First-principles data

When LaScO3 (space group P3m1) is calculated with DFT-r2SCAN, the average volume per atom is 13.9 Å³ per atom. Measurements on LaScO3 (Pnma) find a volume of 13.31 Å³/atom (diffraction).
When laurite (RuS2) (relaxed from the pyrite structure) is calculated with r2SCAN+D3(BJ), the average volume per atom is 14.7 Å³ per atom. As measured, RuS2 (Pa-3) has a volume of 14.72 Å³/atom (diffraction).
When rocksalt InSe is calculated with DFT-r2SCAN, the average volume per atom is 25.2 Å³ per atom.
We ran SevenNet-l3i5 (machine-learned potential) on vacancy-ordered double perovskite Rb2WCl6 (space group Fm-3m, No. 225) (ε_biax = -3% in the (111) plane) and found that its average volume per atom is 29.1 Å³ per atom. When unstrained Rb2WCl6 (Fm-3m) is measured, the volume is 27.42 Å³/atom (293 K, diffraction).
We ran DFT-r2SCAN on Sn3HfO8 (space group Cmmm, No. 65) and found that its computed band-gap energy is 2.65 eV.
We ran DFT-PBEsol on WC-type TaN and found that its average volume per atom is 10.7 Å³ per atom. In the lab, it shows a volume of 10.78 Å³/atom (diffraction).
When TiC (space group P63/mmc) is calculated with revTPSS, the formation enthalpy is -0.68 eV per atom. Experimentally, TiC (Fm-3m) has a formation enthalpy of -186 kJ/mol (give or take 0.093, at 298 K).
When ordered Ga0.5Sc0.5N (space group P3m1, No. 156) (lattice parameters set to GaAlN2 values) is calculated with DFT-PBE (remark: without LO-TO splitting), the maximum zone-center phonon frequency (no LO-TO splitting) is 738 cm^-1.
When LaTiO2S (space group P4/mmm, No. 123) is calculated with DFT-PBE, the unit cell dimension a is 4.002 Å, the unit-cell parameter c is 4.791 Å, the D_calc is 5.429 g/cm³, the avg. NN distance rNN is 2.246 Å, the shortest bond length from La to its first coordination sphere is 2.830 Å and the longest La–X distance (X = first-shell neighbor) is 3.121 Å.
We ran PET-OMAD-S (machine-learned potential) on Cu6ZnGe (space group P-6m2, No. 187) and found that its formation enthalpy is -0.07 eV per atom.
We ran Stillinger-Weber (force field) on zincblende ZnS (shear strain of +1.5% between the [001] and [110] directions) and found that its strain energy per atom is 0.329 meV per atom and its shear stress is 0.360 GPa.
When B20 MnSi (space group P213) (-2.4% biaxial strain in the (001) plane) is calculated with DFT-PBEsol, the average volume per atom is 10.9 Å³ per atom. Measurements on unstrained MnSi (P213) find a volume of 11.84 Å³/atom (diffraction).
When RuRh (space group R-3m, No. 166) ((11-20)-plane biaxial strain: -2.25%, cell clamped out of plane) is calculated with DFT-PBEsol (remark: doubtful: the average over energy may be far from the value at the Fermi level itself, and can even change the other way), the electronic DOS in a window of about ±0.2 eV centered on the Fermi energy is 0.969 states/eV per atom.
When ordered AlP0.75As0.25 (space group R3m, No. 160) (ε = -3% along [1-100], all other strain components zero) is calculated with DFT-PBE, the computed band-gap energy is 1.02 eV.
When Ba2ZrPbO6 (space group P4/mmm, No. 123) is calculated with DFT-PBE, the computed band-gap energy is 0.30 eV.
We ran rev-vdW-DF2 on ZrH4 (space group Cmcm, No. 63) and found that its unit cell dimension a is 3.224 Å, its length of lattice vector b is 10.56 Å, its unit-cell parameter c is 5.874 Å, its D_calc is 3.165 g/cm³, its avg. NN distance rNN is 1.946 Å and its min. NN distance for Zr is 1.832 Å.
When Hg8S5Se3 (space group P3m1) is calculated with PET-OMat-S (machine-learned potential), the elastic modulus C44 is 13.39 GPa.
When ZrSiC2 (space group P63mc) is calculated with PET-MAD-S 1.6 (machine-learned potential), the min. optical phonon freq. at Γ (imag. as negative) is 67.69 cm^-1.
When SnGeSi2Se8 (space group P3) is calculated with DFT-PBE, the average volume per atom is 38.5 Å³ per atom.
We ran DFT-PBE on ordered BaZr0.5Ti0.5O3 (space group Pmm2, No. 25) (pressurized to 2 GPa) and found that its computed band-gap energy is 2.32 eV. Measurements on BaZr0.5Ti0.5O3 (alloy, Pm-3m) at ambient pressure find a band gap of 3.3 eV (diffuse reflectance).
When InGa5N6 (space group Cm, No. 8) (ε = +3% along [100], all other strain components zero) is calculated with MACE-MPA-0 (machine-learned potential), the strain energy per atom is 9.428 meV per atom and the tension-positive uniaxial stress is 7.983 GPa.
We ran MACE-MPA-0 (machine-learned potential) on Al2SiO5 (space group C2/c, No. 15) and found that its ΔE relative to P-1 is 85.10 meV per atom.
We ran DFT-PBEsol on GeSi5C6 (space group P3m1, No. 156) and found that its D_calc is 3.727 g/cm³, its avg. NN distance rNN is 1.891 Å, its unit cell dimension a is 3.104 Å, its unit-cell parameter c is 15.23 Å and its mean Ge-site bond distance (CN = 4) is 1.942 Å.
We ran DFT-PBEsol on MgZnO2 (space group Cm) (+3% biaxial strain in the (001) plane, other dimensions held) and found that its electron effective mass is 0.25 m0.